DFT results

With PET-OMat-S (machine-learned potential), we obtain for ordered W0.75Mo0.25O3 [I4mm] (remark: without LO-TO splitting) a highest zone-center phonon frequency of 996 cm-1.

With DFT-PBEsol, we obtain for ordered Sc0.5Al0.5N [P-3m1] (-0.75% equibiaxial strain in (0001)) (remark: without LO-TO splitting) a highest zone-center phonon frequency of 759 cm-1.

Calculations on AgAuBr2 [P3m1] with PET-OMat-S+D3(BJ) (machine-learned potential) (remark: without LO-TO splitting) yield a highest zone-center phonon frequency of 143 cm-1.

In the lab, InN (F-43m) shows a highest zone-centre phonon of 457 cm⁻¹ (film, Raman scattering). Calculations on InN [F-43m] with DFT-PBE (remark: without LO-TO splitting) yield a highest zone-center phonon frequency of 436 cm-1.

Calculations on Ag3Al2Cu3 [R-3m] with SevenNet-l3i5 (machine-learned potential) (remark: without LO-TO splitting) yield a highest zone-center phonon frequency of 241 cm-1.

With PET-MAD-S 1.6 (machine-learned potential), we obtain for TiZr2NbN4 [Cmmm] (remark: without LO-TO splitting) a highest zone-center phonon frequency of 556 cm-1.

Calculations on ordered SnZr0.5Ti0.5O3 [P4/mmm] with WC (remark: without LO-TO splitting) yield a highest zone-center phonon frequency of 761 cm-1.

With PET-OMAD-S (machine-learned potential), we obtain for ordered ZnSn0.5Ge0.5O3 [R3] (remark: without LO-TO splitting) a highest zone-center phonon frequency of 689 cm-1.

With DFT-PBE, we obtain for a 2D sheet of Br2Fe (remark: without LO-TO splitting) a highest zone-center phonon frequency of 223 cm-1.

With PET-OMat-S (machine-learned potential), we obtain for rocksalt CHf (remark: without LO-TO splitting) a highest zone-center phonon frequency of 365 cm-1.

In experiments on BaZrO3 (cubic perovskite, Pm-3m), the highest zone-centre phonon is 516 cm⁻¹ (single crystal, infrared reflectivity with Kramers-Kronig analysis). Calculations on BaZrO3 [I4/mcm] with rigid-ion Morse (force field) (remark: doubtful: the result may have an error that comes from the set-up or the analysis; without LO-TO splitting) yield a highest zone-center phonon frequency of 815 cm-1.

Calculations on rocksalt CTi [Fm-3m] with AM05 (remark: without LO-TO splitting) yield a highest zone-center phonon frequency of 547 cm-1.

With DFT-r2SCAN, we obtain for AlB2-type B2Ta [P6/mmm] (remark: without LO-TO splitting) a highest zone-center phonon frequency of 801 cm-1.

With DFT-PBE, we obtain for WC-type NTa (uniaxial [0001] strain of +3.6%, laterally clamped) (remark: without LO-TO splitting) a highest zone-center phonon frequency of 471 cm-1.

Calculations on HgZnSTe [R3m] with DFT (LDA) (remark: without LO-TO splitting) yield a highest zone-center phonon frequency of 332 cm-1.

Calculations on CuRh [Pm-3m] with DFT-PBE (remark: without LO-TO splitting) yield a highest zone-center phonon frequency of 230 cm-1.